orthorhombic YSc<sub>2</sub>In<sub>2</sub>N<sub>5</sub> in Immm, #71 was studied in r2SCAN, where its ε(0) equals 47.7.
Within r2SCAN+D3(BJ), AgGaO2 in P4/mmm is found to have an a-axis lattice constant of 3.750 Å, a lattice parameter c of 3.579 Å, a density ρ of 6.916 g/cc and a mean nearest-neighbor separation of 2.054 Å.
Sn2HfZrO6 in P4/mmm was studied in r2SCAN, where its heat of formation equals -2.50 eV atom⁻¹.
Within PBE, rhombohedral LaSc<sub>2</sub>SbO<sub>6</sub> in R32, #155 is found to have a calculated E<sub>g</sub> of 1.18 eV.
Within PBEsol, monoclinic CdMg<sub>3</sub>Te<sub>4</sub> in Cm, #8 is found to have a softest optical mode frequency at q = 0 (negative if unstable) of 31.17 cm^-1, a one-third of the trace of the high-frequency dielectric tensor of 6.192 and a mean long-wavelength refractive index of 2.489.
Within r2SCAN+D4, orthorhombic CuGaCl<sub>4</sub> in Cmmm, #65 (remark: doubtful: it includes the strain energy of another functional's geometry) is found to have a heat of formation of -1.01 eV atom⁻¹.
diamond (C) (+1% biaxial (111) strain at constant perpendicular cell length) was studied in PBEsol, where its softest optical mode frequency at q = 0 (negative if unstable) equals 1272 cm^-1, its one-third of the trace of the high-frequency dielectric tensor equals 5.907, its mean long-wavelength refractive index equals 2.430 and its birefringence (n<sub>e</sub> − n<sub>o</sub>) equals -0.023. Measurements on unstrained C (diamond, Fd-3m) find an electronic permittivity of 5.66 (square of optical refractive index) and a refractive index of 2.42 (visible light). Measurements on unstrained C (graphite, P63/mmc) find a size of the birefringence of 0.5 (single crystal).
Within PBE+rVV10L, orthorhombic BaSrTiPbO<sub>6</sub> in Pmm2, #25 (+2.4% isotropic strain within the (001) plane) is found to have a calculated E<sub>g</sub> of 1.03 eV.
Within PBEsol, Cs2AgTiF6 in Fm-3m (at 3 GPa) is found to have a V/N of 16.4 Å3/atom.
half-Heusler TiCoSb in F-43m, #216 (uniaxial strain ∥ [110]: +2.4%) was studied in PET-MAD-S 1.6+D3(BJ) (machine-learned potential), where its V/N equals 16.5 Å3/atom.
Mn6GeSi in P4/mmm (on the lattice of Ru6GeSi) was studied in LDA, where its magnetic moment per atom equals 1.65 μB/atom.
stishovite (SiO<sub>2</sub>) (uniaxial strain ∥ [100]: +1.5%) was studied in GW (G0W0@PBE), where its calculated smallest direct gap equals 7.827 eV. Experiment gives unstrained SiO2 (P42/mnm) an optical gap of 8.75 eV (single crystal, 290 K, optical absorption threshold).